- WMoS3Se (Cm), -0.75% biaxial strain in the (100) plane: GFN1-xTB (tight binding) (remark: doubtful: it relaxed to a cell whose proportions differ from the given one's by over 8%) V/N 17.4 Å³ per atom
- cubic SrTiO<sub>3</sub>, external pressure of 10 GPa: rigid-ion Morse (force field) V/N 11.5 Å³ per atom; vs measured: SrTiO3 (Pm-3m) at ambient pressure: volume = 11.91 Å³/atom (diffraction)
- CsCl-type MgAu, external pressure of 4 GPa: MACE-MPA-0 (machine-learned potential) V/N 17.2 Å³ per atom; vs measured: MgAu (Pm-3m) at ambient pressure: volume = 17.48 Å³/atom (diffraction)
- Pt6GaBi (P4/mmm): DFT-r2SCAN V/N 16.3 Å³ per atom